Calculated properties

With revPBE+D3, we obtain for pyrite-type manganese ditelluride (remark: D3 may have made this false) a formation energy per atom of -0.37 eV per atom. Experimentally, it has a formation enthalpy of -123.4 kJ/mol (cubic, 298 K). With AM05, we obtain for C15 Laves phase Ir2Ce a formation energy per atom of -0.71 eV per atom. Calculations on C15 Rh2La in #227 with r²SCAN+D3 yield a formation energy per atom of -0.74 eV per atom. Calculations on CsCl-type CsAu in Pm-3m with MS2 yield a formation energy per atom of -0.10 eV per atom. With HSE06, we obtain for B1 magnesium monosulfide a formation energy per atom of -1.59 eV per atom. In experiments on MgS (Fm-3m), the formation enthalpy is -347 kJ/mol (298 K). With PBEsol, we obtain for SiI4 (silicon(IV) iodide) in #205 a formation energy per atom of -0.33 eV per atom. Measurements on it find a formation enthalpy of -47.6 kcal/mol, or -0.413 eV/atom (298 K). With SCAN, we obtain for TlInP2Se6 in P-1 a formation energy per atom of -0.34 eV per atom. With HSE06+D3, we obtain for spinel Rh2CuS4 in #227 a formation energy per atom of -0.62 eV per atom. Calculations on CsB3O5 (caesium triborate) in #19 with HSE06 yield a formation energy per atom of -2.52 eV per atom. Calculations on lawsonite (CaAl2Si2O7(OH)2·H2O) in #63 with vdW-DF2 yield a formation energy per atom of -2.53 eV per atom. In experiments on CaAl2Si2O7(OH)2·H2O (Cmcm), the formation enthalpy is -4869.1 kJ/mol for CaAl2Si2O7(OH)2(H2O) (lawsonite, 298 K). Calculations on K4Si23 in Pm-3n with r²SCAN0 yield a formation energy per atom of 0.01 eV per atom. Calculations on paraelectric antimony sulphoiodide with SCAN yield a formation energy per atom of -0.31 eV per atom. In the lab, SbSI (phase not stated) shows a formation enthalpy of -25.4 kcal/mol (vapour pressure measurement). Calculations on NaNO2 (sodium nitrite) in #44 with r2SCAN yield a formation energy per atom of -0.94 eV per atom. When it is measured, the formation enthalpy is -359 kJ/mol (rhombic, 298 K). With BEEF-vdW, we obtain for Nd3Ga3Ge2O10S3 in P-62c a formation energy per atom of -2.13 eV per atom. Calculations on rock-salt lead monoselenide in #225 (on the r2SCAN+rVV10 structure) with RPA yield a formation energy per atom of -0.63 eV per atom. As measured, it has a formation enthalpy of -0.516 eV/atom (NaCl type, 298 K). With revTPSS, we obtain for bixbyite diindium trioxide a formation energy per atom of -1.63 eV per atom. Experiment gives it a formation enthalpy of -930.9 kJ/mol, or -1.93 eV/atom (298 K). Calculations on antifluorite Li2S in Fm-3m with rVV10 yield a formation energy per atom of -1.44 eV per atom. In the lab, Li2S (Fm-3m) shows a formation enthalpy of -441.4 kJ/mol (298 K). With PBE, we obtain for Na2Be4B4O11 in #1 a formation energy per atom of -2.50 eV per atom. Calculations on EuLi2GeS4 in #121 with HSE06+D3 yield a formation energy per atom of -1.46 eV per atom. Calculations on AlSc2 in #194 with vdW-DF3-opt2 yield a formation energy per atom of -0.36 eV per atom. With r²SCAN+D4, we obtain for MnP-type palladium monogermanide in #62 a formation energy per atom of -0.43 eV per atom. Calculations on forsterite (Mg2SiO4) in Pnma with r2SCAN yield a formation energy per atom of -3.08 eV per atom. In the lab, it shows a formation enthalpy of -520.02 kcal/mol (298.15 K). With RPBE, we obtain for mullite-type Ga4Bi2O9 a formation energy per atom of -1.48 eV per atom. Calculations on HoN in Fm-3m with OFR2 yield a formation energy per atom of -1.97 eV per atom. In the lab, HoN (Fm-3m) shows a formation enthalpy of -356 kJ/mol (rock salt).